r2SCAN predicts that Sr<sub>2</sub>SiS<sub>4</sub> [P2<sub>1</sub>/m] has a V/N of 25 Å^3/atom.
HSEsol gives sillenite-type Bi<sub>12</sub>GeO<sub>20</sub> a V/N of 15 Å^3/atom. Experiment gives it a volume of 15.82 Å³/atom (diffraction).
r2SCAN predicts that MnGaGe [P4/nmm] has a V/N of 16 Å^3/atom.
r2SCAN predicts that delafossite CuGaO2 [R-3m] has a V/N of 11 Å^3/atom. Experiment gives it a volume of 11.32 Å³/atom (diffraction).
r2SCAN gives Ir<sub>2</sub>Sn<sub>3</sub> [P6<sub>3</sub>/mmc] a V/N of 21 Å^3/atom.
r2SCAN gives Ti10Ga3Sb3 [Fmm2] a V/N of 17 Å^3/atom.
r2SCAN gives ReGe2 [Pnma] a V/N of 15 Å^3/atom.
r2SCAN+rVV10 gives Zr<sub>4</sub>Pd<sub>2</sub>O [Fd-3m] a V/N of 17 Å^3/atom. Experimentally, it has a volume of 17.24 Å³/atom (diffraction).
r2SCAN+rVV10 predicts that KFeP [P4/nmm] has a V/N of 20 Å^3/atom.
r2SCAN gives Ti2ZnGa3 [Cmmm] a V/N of 15 Å^3/atom.
r2SCAN+rVV10 predicts that Na<sub>2</sub>Co(CO<sub>3</sub>)<sub>2</sub> [R-3] has a V/N of 10 Å^3/atom.
r2SCAN predicts that Ga<sub>2</sub>BiSb [I-42d] has a V/N of 30 Å^3/atom.
r2SCAN gives Li<sub>4</sub>Zr<sub>3</sub>S<sub>8</sub> [R-3m] a V/N of 19 Å^3/atom.
r2SCAN+rVV10 predicts that Cu<sub>2</sub>BeGeTe<sub>4</sub> [I-4] has a V/N of 25 Å^3/atom.
r2SCAN+rVV10 gives SnBi<sub>2</sub>Se [R-3m] a V/N of 29 Å^3/atom.
r2SCAN predicts that kappa-Zr<sub>9</sub>Mo<sub>4</sub>O<sub>3</sub> has a V/N of 17 Å^3/atom.